vdW-DF2 gives the lithium magnesium germanide LiMg3Ge8 [R-3m] a volume of 22.9 Å3/atom.

r2SCAN predicts that CaGeO3 perovskite [Pnma] (+1% uniaxial strain along [001]) has a lattice parameter a of 5.276 Å, a unit cell dimension b of 7.422 Å, a c lattice constant of 5.314 Å, a crystallographic density D_x of 5.130 g/cm^3, an average nearest-neighbour interatomic distance of 1.984 Å and a minimum distance from O to its nearest neighbors of 1.892 Å. Measurements on CaGeO3 (orthorhombic GdFeO3-type perovskite, Pnma) find a = 5.261, b = 5.27, c = 7.447 Å (single crystal, 300 K, Pbnm setting, single-crystal X-ray diffraction, on the paper's own axes). Measurements on unstrained CaGeO3 (perovskite, Pnma) find a density of 5.17 g/cm³.

PBEsol predicts that theta-Ni2Si [P63/mmc] has a volume of 10.6 Å3/atom. In experiments on it, the volume is 10.51 Å³/atom (diffraction).

HSE12 predicts that the lead silicide Pb3Si5 [I-42m] (remark: doubtful) has a computed direct band gap of 0.531 eV.

r2SCAN gives TiRhAg [C2/c] a DOS within ~0.2 eV of E_F of 0.460 states/eV per atom.

WC predicts that Pd2InAl intermetallic [P4/mmm] has a DOS within ~0.2 eV of E_F of 0.337 states/eV per atom.

revTPSS predicts that the barium selenide BaSe2 [I4/mcm] has a computed E_gap of 0.98 eV.

SevenNet-0+D3(BJ) (machine-learned potential) predicts that Cd4MgS3Te2 [R3m] has a bulk modulus B_0 of 48 GPa.

PBEsol predicts that Cs2SSe4Ta2Te [P1] has a volume of 29.8 Å3/atom.

EAM (force field) predicts that PtAgCu2 [P4mm] (remark: doubtful: it relaxed to a cell whose proportions differ from the given one's by over 8%; without LO-TO splitting) has a highest optical phonon frequency at Γ of 236 cm^-1.

MS1 gives the rubidium lithium fluoride RbLi2F3 [Immm] (in the unit cell of KLi2F3) a computed E_gap of 8.54 eV.

r2SCAN predicts that FeAu5 intermetallic [Cmmm] has a softest optical mode frequency at q = 0 (negative if unstable) of 51.04 cm^-1.

rVV10 gives the strontium magnesium oxide Sr2Mg3O5 [Immm] (uniaxially strained by -0.8% along [001]) a computed direct band gap of 1.778 eV.

AM05 gives InAl4PAs4 [R3m] a volume of 23.5 Å3/atom.

PBEsol predicts that the titanium vanadium tungsten nitride TiV2WN4 [P3m1] has a DOS within ~0.2 eV of E_F of 0.319 states/eV per atom, a G_VRH of 247.3 GPa, a modulus of elasticity (Hill average) of 598.9 GPa, an elastic constant C11 of 648.4 GPa, an elastic constant C12 of 206.7 GPa and an elastic constant C13 of 141.7 GPa.

r2SCAN gives VNiPt2 intermetallic [P4/mmm] a formation energy of -0.45 eV per atom.

PBEsol predicts that the magnesium lead tin telluride MgPbSn2Te4 [P2/m] has a formation energy of -0.42 eV per atom.

rVV10 predicts that Ni2PtSe6 [R-3] has a formation energy of -0.28 eV per atom.

HSE06 gives AsO3Y [R3m] a computed direct band gap of 5.717 eV.

LDA gives CsNa2RbTe4Ti [P2] a volume of 37.4 Å3/atom.

HSE06+D3(BJ) predicts that the titanium tin selenide TiSnSe4 [C2/m] (+2.4% (100) biaxial strain) has a computed E_gap of 0.00 eV.

r2SCAN gives Hf3NbAl2 [P-3m1] a phonon resistivity ρ_ph perpendicular to c at T = 300 K of 116.1 μΩ-cm, a 300 K lattice-scattering resistivity along c of 74.59 μΩ-cm, a λ of 0.869 and an electron mean free path at 300 K of 2.210 nm.

HSE06 gives In4PAsSb2 [Cm] a formation energy of -0.24 eV per atom.

LDA predicts that the aluminum indium phosphide AlIn5P6 [P-31m] has a volume of 19.5 Å3/atom.